{"formula": "Sc2Ru3Ni3C2", "sg": "P-4m2, tetragonal", "xc": "PBE", "lowest q = 0 optical phonon frequency ν_opt (minus sign if imaginary) [cm⁻¹]": 63.84}
{"formula": "In3Ga3NAs5", "sg": "Pm, monoclinic", "case": "ε = +1.6% along [001], all other strain components zero", "xc": "PBEsol", "elastic strain energy [meV/atom]": 2.345, "uniaxial tensile stress (negative in compression) [GPa]": 2.084}
{"formula": "vacancy-ordered double perovskite rubidium hexachlorotellurate(IV)", "case": "(001) in-plane biaxial strain of -3.6%", "xc": "PET-MAD-S 1.6 (machine-learned potential)", "elastic strain energy [meV/atom]": 6.914, "mean biaxial stress (tension positive) [GPa]": -1.156}
{"formula": "CdZnO2", "sg": "Cm, monoclinic", "case": "(001) in-plane biaxial strain of -3%", "xc": "PET-OMat-S+D3(BJ) (machine-learned potential)", "volume [Å3/atom]": 13.9}
{"formula": "InTeI", "case": "2D sheet, uniaxial strain εxx = +1.5%, x ∥ shortest lattice vector", "xc": "PBE", "ionization potential (IP) [eV]": 6.21}
{"formula": "HfSi", "sg": "P63/mmc", "case": "started as wurtzite", "xc": "PET-MAD-S 1.6 (machine-learned potential)", "volume [Å3/atom]": 24.0, "measured": "HfSi (Pnma): volume 16.97 Å³/atom (diffraction)"}
{"formula": "InGa2Sb3", "sg": "P3m1, trigonal", "xc": "PBE", "density [g/cm³]": 5.329, "mean NN distance [angstrom]": 2.719, "cell length a [angstrom]": 4.495, "lattice constant c [angstrom]": 11.03, "mean bond length between the Sb site and its 4 nearest neighbours [angstrom]": 2.756}
{"formula": "CsPbBr2Cl", "sg": "P4/mmm, tetragonal", "case": "(100) in-plane biaxial strain of +0.8%", "xc": "r2SCAN", "lattice constant c [angstrom]": 5.704, "density [g/cm³]": 4.370, "mean NN distance [angstrom]": 3.159, "d_min(Cl–first shell) [angstrom]": 2.852, "longest Cl bond length in the first coordination shell [angstrom]": 2.852, "out-of-plane strain normal to (100) [%]": -0.219}
{"formula": "AlInO3", "sg": "R-3c, rhombohedral", "xc": "HSE06", "calculated energy gap [eV]": 3.77}
{"formula": "trigonal tellurium", "case": "(0001) in-plane biaxial strain of -1%", "xc": "PBEsol", "remark": "without LO-TO splitting", "highest-frequency Γ mode without LO–TO splitting [cm⁻¹]": 125, "measured": "unstrained Te (P3221): highest zone-centre phonon 142 cm⁻¹ (Raman)"}
{"formula": "boron monoarsenide (BAs)", "sg": "P63/mmc, hexagonal", "xc": "SevenNet-0 (machine-learned potential)", "remark": "doubtful: it includes the strain energy of another functional's geometry", "formation enthalpy [eV atom⁻¹]": 0.36}
{"formula": "beta-quartz silicon(IV) oxide", "case": "ε = +1.5% along [1-100], all other strain components zero", "xc": "r2SCAN", "remark": "doubtful", "harmonic mean of the directional hole effective masses [m_0]": 2.477}